First-principles data

| compound | space group | case | theory | result | observed |
|---|---|---|---|---|---|
| BaNiSn3 | I4mm, No. 107 | - | r2SCAN, from the optical spectrum | Drude plasma energy ħω_p 4.17 eV | - |
| LaRhP | P63/mmc, No. 194 | - | PBEsol, quasi-harmonic to first order | α_L (directional mean, 300 K, PBEsol) 8.7 ×10⁻⁶ K⁻¹; mean linear CTE (300–1000 K, PBEsol) 9.1 ×10⁻⁶ K⁻¹; PBEsol Grüneisen parameter γ at room temperature 1.58; (∂P/∂T)_V at room temperature from PBEsol 3.13 MPa/K | - |
| MgAuAl | F-43m | - | GGA-PBE | D_calc 6.77 g/cm^3; energy above the convex hull of competing phases 75 meV atom⁻¹; crystal binding energy relative to isolated atoms 3.09 eV per atom; DOS at E_F 0.41 per eV per atom | - |
| Li2YbIn | Fm-3m, No. 225 | - | r²SCAN | formation energy from the elements -0.33 eV per atom | - |
| CuBS2 | I-42d, No. 122 | - | r2SCAN0 | band-gap energy (hybrid DFT, r2SCAN0) 3.62 eV | band gap 3.61 eV (powder, UV-Vis diffuse reflectance) |
| CsAsH2 | Cmcm, No. 63 | - | r2SCAN+rVV10 | magnetization M 0.00 μB/atom | - |
| KLa2PaO6 | P-3m1, No. 164 | temperature: 300 | Boltzmann equation in PET-MAD, on a structure that the potential relaxed and DFT didn't | direction-averaged lattice thermal conductivity at room temperature from the phonon BTE with a machine-learning interatomic potential 2.76 W/(m·K); maximum directional lattice thermal conductivity κ_lat at room temperature (BTE with MLIP force constants) 3.68 W/(m·K); lattice thermal conductivity along the least conductive direction at room temperature (BTE, machine-learned potential) 0.92 W/(m·K); κ_L,max/κ_L,min at room temperature (MLIP, BTE) 4.00; average isotopically pure lattice thermal conductivity at room temperature (BTE, machine-learning potential) 2.78 W/(m·K); average fractional linewidth Γ/ω at room temperature from the phonon BTE with an ML potential 3.8 % | - |
| Li3Co2Ge2 | R-3m, No. 166 | no spin | r²SCAN | D_calc 5.38 g/cm^3; crystal binding energy relative to isolated atoms 3.36 eV per atom; DOS at E_F 0.503 per eV per atom | - |